DFT results

formula, space group, system, theory, remark, cell volume per atom [A^3/atom], expt.
SrMg4Sc, F-43m, +2.4% uniaxial strain along [110], r²SCAN+D3(BJ), -, 26.7, -
ZrTaW2Si2, Fmm2, -, OFR2, -, 15.6, -
Cd4ZnSTe4, R3m, -1% biaxial strain in the (11-20) plane, HSE06, -, 31.6, -
MnFe2Sn, Fm-3m, -, SevenNet-l3i5 (machine-learned potential), not the ground state, 13.4, -
CsKO2, C2/c, -, r2SCAN, -, 22.8, -
Au5Si, P-62m, -, r²SCAN-L, -, 17.8, -
CsKSbH, P3m1, -, BEEF-vdW, -, 42.0, -
RhCu2Ga, P4/mmm, -, MACE-MPA-0 (machine-learned potential), -, 13.2, -
Li2ClI, I-42d, -3% biaxial strain in the (001) plane, LDA, -, 24.1, -
ZrTa2, Fd-3m, -, SCAN, -, 19.7, -
rock-salt TaC, -, +4.5% uniaxial strain along [110], PBEsol, -, 11.2, unstrained TaC (Fm-3m): volume 11.04 Å³/atom (diffraction)
GaAl2As2Sb, I-4m2, at 3 GPa, PBEsol, -, 23.9, -
NaBaLaCl6, P3, -, PBEsol, -, 25.2, -
Sn2ZnSSe2, P3m1, -, r²SCAN+rVV10+SOC, -, 30.2, -
Al5As2Sb3, R-3m, -3% biaxial strain in the (11-20) plane, r2SCAN, -, 20.6, -
MoPt2Zn, P4/mmm, -, HSE12+SOC, -, 14.5, -
Pb2GeSn, P3m1, -, PBEsol, -, 34.7, -
K2PtS2, Immm, -, r2SCAN, -, 24.2, volume 23.82 Å³/atom (diffraction)
ErCu4In, F-43m, -, PET-OMat-S (machine-learned potential), -, 15.6, -
NO2, Im-3, at 1 GPa, r²SCAN+D3(BJ), -, 11.8, "NO2 (Im-3) at ambient pressure: volume 12.94 Å³/atom (100 K, diffraction)"
CaSiTeO6, P312, -, optPBE-vdW, -, 12.2, -
SnSTe, I212121, -2% uniaxial strain along [100], PBEsol, -, 32.6, -
WCo2, Immm, -, PET-OMat-S (machine-learned potential), -, 12.3, -
Al3AsSb2, I-4m2, -, r2SCAN, -, 27.2, -
Al5N2P3, Imm2, -, r2SCAN, -, 15.8, -
NaBaSeF, P4/nmm, -, r²SCAN+D3(BJ)-ATM, -, 23.9, -
HfTiLi, P4/nmm, -, MS-PBEl, -, 19.7, -
15R-ZnS, R3m, +2.4% uniaxial strain along [11-20], PBEsol, -, 19.4, "unstrained ZnS (15-layer polytype, R3m): volume 19.85 Å³/atom (diffraction)"
ZnSc2Zr, P4/mmm, -, r2SCAN, -, 21.2, -
ZnAgCu, P3m1, -, HSE06, -, 14.9, -
SrCaLa2Rh, P4/mmm, -, HSE06, -, 38.1, -
MgVO3, Cmcm, -0.8% biaxial strain in the (100) plane, HSE06, -, 13.7, unstrained MgVO3 (Cmmm): volume 13.88 Å³/atom (diffraction)